Computed values

Formula; Symmetry; Case; Functional; Remark; Volume per atom [A^3/atom]; experimental value
LaYBi2; R-3m; +0.5% biaxial strain in the (10-10) plane; PBEsol; -; 32.9; -
intermetallic Pt7Ni2; P-31m; -; HSE12s; doubtful; 14.7; -
lithium zirconium sulfide (Li4ZrS4); I-42m; -; r2SCAN; -; 22.1; -
intermetallic Au5Al; P4/mmm; -; r2SCAN; -; 17.0; -
In3BN3P; P3m1; +1% biaxial strain in the (11-20) plane; optB88-vdW; -; 15.6; -
intermetallic TiMoCo6; P4/mmm; -; PET-OMat-S (machine-learned potential); -; 11.4; -
rock-salt ScSe; Fm-3m; -; r2SCAN; -; 20.4; volume 20.09 Å³/atom (diffraction)
ordered Cd0.4Zn0.6S0.2Se0.8; R3m; -1.5% biaxial strain in the (11-20) plane; r2SCAN+rVV10; -; 23.7; -
alpha-SrSiO3; -; +1.6% biaxial strain in the (100) plane; rigid-ion Morse (force field); -; 15.6; unstrained SrSiO3 (C2/c): volume 14.92 Å³/atom (293 K, diffraction)
zirconium sulfide (ZrS3); P2_1/m; -; r2SCAN+D3(BJ); -; 20.8; -
MgZn3Te4; P-43m; -; PET-MAD-S 1.6 (machine-learned potential); -; 29.7; -
zirconium molybdenum oxide (ZrMo2O8); C2/c; -2.25% uniaxial strain along [001]; PBEsol; -; 12.8; unstrained ZrMo2O8 (C2/c): volume 13.00 Å³/atom (diffraction)
CaRu2C2; Fddd; -; MACE-MPA-0 (machine-learned potential); -; 13.7; -
hexagonal CsMgCl3; -; -; vdW-DF-cx; -; 27.8; -
indium gallium antimonide (InGa2Sb3); Imm2; -; PBEsol; -; 30.5; -
intermetallic Ag3Au5; Amm2; -; r2SCAN; -; 17.5; -